First-principles data

| formula | symmetry | system | theory | remark | result | experiment |
|---|---|---|---|---|---|---|
| Pd₃PtGe₂Si₂ | #6 | [010]–[001] shear strain: +6.75% | PBEsol | - | density of states N(E) averaged over approximately EF ± 0.2 eV 0.266 states/eV per atom; strain energy 16.75 meV atom⁻¹; τ 5.103 GPa | - |
| TaNb3VN5 | R3m | at 4 GPa | optB88-vdW | - | density of states N(E) averaged over approximately EF ± 0.2 eV 0.567 states/eV per atom | - |
| WZrS₄ | #187 | - | GFN1-xTB (tight binding) | doubtful: it relaxed to a cell whose proportions differ from the given one's by over 8% | density of states N(E) averaged over approximately EF ± 0.2 eV 0.184 states/eV per atom | - |
| HfSnS3Se | Cm | +2% biaxial strain in the (001) plane | PBE | doubtful | density of states N(E) averaged over approximately EF ± 0.2 eV 0.087 states/eV per atom | - |
| VWSi₄ | #65 | - | PBE | - | density of states N(E) averaged over approximately EF ± 0.2 eV 0.331 states/eV per atom | - |
| NaCl-type LaS | - | - | revPBE | - | density of states N(E) averaged over approximately EF ± 0.2 eV 0.472 states/eV per atom; average vF 8.503 10⁵ m/s | - |
| tetragonal MoB | - | ε_biax = -3.6% in the (110) plane, all other strains zero | LDA | - | density of states N(E) averaged over approximately EF ± 0.2 eV 0.289 states/eV per atom; strain energy 76.94 meV atom⁻¹; mean in-plane normal stress in the tension-positive convention -37.07 GPa | - |
| Sn₂Ge₅Si | #156 | [0001]–[11-20] shear strain: +2.4% | PBE | - | density of states N(E) averaged over approximately EF ± 0.2 eV 0.087 states/eV per atom | - |
| BiCrSrCdSe₆ | #216 | - | PBE | - | density of states N(E) averaged over approximately EF ± 0.2 eV 0.954 states/eV per atom; degree of spin polarisation around EF 30.21 %; maximum atom-resolved spin moment 2.494 μ_B | - |
| Sr4In2PN | Amm2 | -2% uniaxial strain along [100] | r2SCAN | doubtful: the average over energy may be far from the value at the Fermi level itself, and can even change the other way | density of states N(E) averaged over approximately EF ± 0.2 eV 0.452 states/eV per atom | - |
| Ni | #191 | - | PBE | - | density of states N(E) averaged over approximately EF ± 0.2 eV 1.948 states/eV per atom; average vF 1.614 10⁵ m/s; degree of spin polarisation around EF -78.53 %; maximum atom-resolved spin moment 0.671 μ_B | Ni (Fm-3m): ordered moment = 0.62 μB (for Ni, neutron scattering) |
| 3C-RuBaO₃ | - | - | PBEsol | - | density of states N(E) averaged over approximately EF ± 0.2 eV 0.708 states/eV per atom; degree of spin polarisation around EF 3.64 %; maximum atom-resolved spin moment 0.756 μ_B | - |
| TiSi₂ | #225 | - | LDA | - | density of states N(E) averaged over approximately EF ± 0.2 eV 1.135 states/eV per atom; average vF 3.525 10⁵ m/s; maximum atom-resolved spin moment 0.000 μ_B | - |
| TiSi | #65 | uniaxially strained by +2% along [100], zero transverse strain | rSCAN | - | density of states N(E) averaged over approximately EF ± 0.2 eV 0.522 states/eV per atom | - |
| VReSe4 | P-6m2 | on the lattice of MoReSe4 | PBE+D3(BJ) | - | density of states N(E) averaged over approximately EF ± 0.2 eV 0.798 states/eV per atom; degree of spin polarisation around EF -7.57 %; maximum atom-resolved spin moment 0.614 μ_B | - |
| GaLaAs | #119 | - | PBE+D3(BJ) | - | density of states N(E) averaged over approximately EF ± 0.2 eV 0.274 states/eV per atom | - |
| PbSiGe₂ | #156 | [1-100] axis strained uniaxially by -2.4% | r2SCAN | doubtful: the k-mesh, or the interpolation on it, may be too coarse | density of states N(E) averaged over approximately EF ± 0.2 eV 0.122 states/eV per atom | - |
| TaNbCN | R3m | - | PBE | - | density of states N(E) averaged over approximately EF ± 0.2 eV 0.291 states/eV per atom; average vF 7.712 10⁵ m/s; Drude ħω_p (rms average over x, y and z) 6.835 eV; free-carrier plasma energy in the ab plane 7.787 eV; ħω_p,c 4.344 eV; orientationally averaged ρλ figure of merit 8.924 10⁻¹⁶ Ω m² | - |
| CoMnB₄ | #25 | +2.4% biaxial strain parallel to (001) | PBEsol | - | density of states N(E) averaged over approximately EF ± 0.2 eV 0.268 states/eV per atom; mean in-plane normal stress in the tension-positive convention 14.08 GPa | - |
| Co₂Rh | #164 | ε_biax = +2% in the (0001) plane, all other strains zero | PBEsol | - | density of states N(E) averaged over approximately EF ± 0.2 eV 1.141 states/eV per atom; degree of spin polarisation around EF -7.95 %; maximum atom-resolved spin moment 1.742 μ_B; strain energy 17.36 meV atom⁻¹; mean in-plane normal stress in the tension-positive convention 10.96 GPa | - |
| Al₂Rh | #225 | - | r2SCAN | - | density of states N(E) averaged over approximately EF ± 0.2 eV 0.455 states/eV per atom; average vF 8.436 10⁵ m/s | - |
| GaNi₂Sb | #31 | ε_biax = +3.6% in the (001) plane, all other strains zero | PBE | - | density of states N(E) averaged over approximately EF ± 0.2 eV 0.423 states/eV per atom; strain energy 30.06 meV atom⁻¹; mean in-plane normal stress in the tension-positive convention 7.691 GPa | - |
| MoPt | P4/mmm | on the lattice of CoPt | PBEsol | - | density of states N(E) averaged over approximately EF ± 0.2 eV 1.088 states/eV per atom; average vF 4.283 10⁵ m/s | - |
| EuTe | Fm-3m | - | PBEsol | doubtful | density of states N(E) averaged over approximately EF ± 0.2 eV 0.730 states/eV per atom; degree of spin polarisation around EF 83.28 % | - |